DFT results

We ran HSE06 hybrid DFT on In8AlGaAs10 (Cm) and found that its calculated direct band gap is 0.648 eV.
When TlRbLa2O4 (P-6m2) (fixed CsRbLa2O4 cell) is calculated with evGW@r2SCAN, the calculated direct band gap is 3.649 eV.
We ran MACE-MPA-0 (machine-learned potential) on Au6Pt5 (Immm) (remark: doubtful: it relaxed to a cell whose proportions differ from the given one's by over 8%) and found that its minimum optical phonon frequency ω_min at the Γ point (imaginary modes negative) is 32.54 cm-1.
When KTlZn2Bi2 (P-3m1) is calculated with SCAN, the V/N is 31.5 A^3/atom.
We ran DFT-LDA on AgZnIn2 (R-3m) (remark: doubtful: it includes the strain energy of another functional's geometry) and found that its E_form is 0.10 eV/atom.
We ran MACE-MPA-0 (machine-learned potential) on CsGaCdCl6 (P312) and found that its E_form is -1.45 eV/atom.
We ran SCAN on Ti2TaIr (Ama2) and found that its density of states N(E) averaged over approximately E_F ± 0.2 eV is 0.936 states/eV per atom.
We ran HSE06 hybrid DFT on Ta4VMn5 (P4/mmm) and found that its minimum optical phonon frequency ω_min at the Γ point (imaginary modes negative) is 60.13 cm-1.
When Mn5FeC2 (Pmn21) (at 6 GPa) is calculated with AM05, the density of states N(E) averaged over approximately E_F ± 0.4 eV is 1.150 states/eV per atom.
We ran DFT (PBEsol) on Fe7Ni (Cmmm) and found that its V/N is 10.8 A^3/atom.
When SrCd2YTe4 (Imma) (Imma order with 62% unlike pairs) is calculated with r2SCAN-L (remark: doubtful: it includes the strain energy of another functional's geometry), the E_form is -1.02 eV/atom.
When Ba2CdPBi (Cmc21) is calculated with SCAN+rVV10, the calculated bandgap is 0.55 eV.
When Cs2Ag3I2Br3 (C2/m) is calculated with HSE06 hybrid DFT, the E_form is -1.07 eV/atom.
We ran PBE0 on CsGeS3 (P-1) and found that its calculated bandgap is 3.33 eV.
We ran HSE06 hybrid DFT on AgTeS2 (Pmn21) ((010) in-plane biaxial strain of +2%) and found that its V/N is 25.8 A^3/atom.
We ran revM06 on chalcopyrite cadmium silicon diarsenide (I-42d) and found that its calculated direct band gap is 2.792 eV. When CdSiAs2 (I-42d) is measured, the band gap is 1.55 eV.
We ran DFT (PBEsol) on Fe7Pt (Pmmm) and found that its longitudinal sound speed in the polycrystalline material is 5.421 km/s, its v_t (polycrystal) is 2.856 km/s and its Debye temperature (elastic) is 417.5 K.
We ran r2SCAN meta-GGA on Lu2SiSe (R-3m) (fixed Sc2SiSe cell) and found that its average nearest-neighbor distance is 2.722 Å and its average distance from the Lu site to its 6 nearest neighbors is 2.745 Å.
When C10H6As4Te4 (Fmmm) is calculated with HISS, the calculated bandgap is 0.99 eV.
When VB4 (Immm) is calculated with HSE06 hybrid DFT (remark: without LO-TO splitting), the highest-frequency Γ mode without LO–TO splitting is 901 cm-1.
We ran MACE-MPA-0 (machine-learned potential) on Li2Ta2SeO3 (P3m1) and found that its modulus of rigidity (Hill average) is 57.47 GPa, its isotropic Young's modulus in the Voigt–Reuss–Hill (VRH) scheme is 150.0 GPa, its C11 is 252.1 GPa, its C12 is 102.4 GPa, its C13 is 54.63 GPa and its C33 is 232.3 GPa.
We ran SCAN on MnP-type palladium monosilicide (at 4.5 gigapascals) and found that its density of states N(E) averaged over approximately E_F ± 0.2 eV is 0.228 states/eV per atom.
We ran PET-MAD-S 1.6 (machine-learned potential) on Mg5ZnSe3Te3 (P3m1) (under biaxial strain of +1.5% in the (11-20) plane, other dimensions fixed) and found that its strain energy per atom is 3.891 meV atom⁻¹ and its direction-averaged in-plane stress σ_ip (positive for tension) is 1.385 GPa.
When Ni3Si4 (C2/m) ((010) in-plane biaxial strain of -1.2%) is calculated with DFT (PBEsol), the V/N is 12.3 A^3/atom.
When Zr2CrMnCo2 (Cmcm) is calculated with DFT (PBEsol) (remark: doubtful), the density of states N(E) averaged over approximately E_F ± 0.4 eV is 1.200 states/eV per atom, the spin polarization ratio near the Fermi energy is -6.34 %, the modulus of rigidity (Hill average) is 72.50 GPa, the isotropic Young's modulus in the Voigt–Reuss–Hill (VRH) scheme is 191.8 GPa, the largest local magnetic moment (spin contribution) is 1.528 μB and the ν (Hill average) is 0.323.
When HfV2Te4 (C2/m) is calculated with PET-OMat-S (machine-learned potential) (remark: not the ground state), the modulus of rigidity (Hill average) is 29.20 GPa, the isotropic Young's modulus in the Voigt–Reuss–Hill (VRH) scheme is 72.58 GPa, the ν (Hill average) is 0.243, the longitudinal sound speed in the polycrystalline material is 3.458 km/s, the v_t (polycrystal) is 2.015 km/s and the Debye temperature (elastic) is 224.4 K.
When PbGeAs2O8 (C2/m) is calculated with HSE06 hybrid DFT, the calculated bandgap is 4.89 eV.
We ran HSEsol on SrCuMnGe2 (I-4m2) (+2% uniaxial strain along [001]) (remark: doubtful) and found that its V/N is 19.4 A^3/atom.
We ran r2SCAN meta-GGA on Ca2LuNi7P3 (I-4m2) (fixed Ca2LuPt7P3 cell) and found that its calculated bandgap is 0.00 eV.
When Fe2Pd3Ni3 (Pmmm) is calculated with PBEsol+SOC, the density of states N(E) averaged over approximately E_F ± 0.2 eV is 0.808 states/eV per atom, the largest local magnetic moment (spin contribution) is 3.066 μB and the maximum absolute local orbital moment is 0.064 μB.
When MnNi2 (P21/m) (+1.5% uniaxial deformation along [100]) is calculated with r2SCAN meta-GGA (remark: doubtful), the strain energy per atom is 0.994 meV atom⁻¹ and the longitudinal stress in uniaxial tension (+) or compression (−) is 2.266 GPa.
When TeAsI (P3m1) is calculated with HSE06+D3, the lattice parameter along the a axis is 4.021 Å, the lattice constant c is 6.721 Å, the ρ is 5.814 g cm⁻³, the average nearest-neighbor distance is 2.857 Å and the closest interatomic contact involving tellurium is 2.776 Å.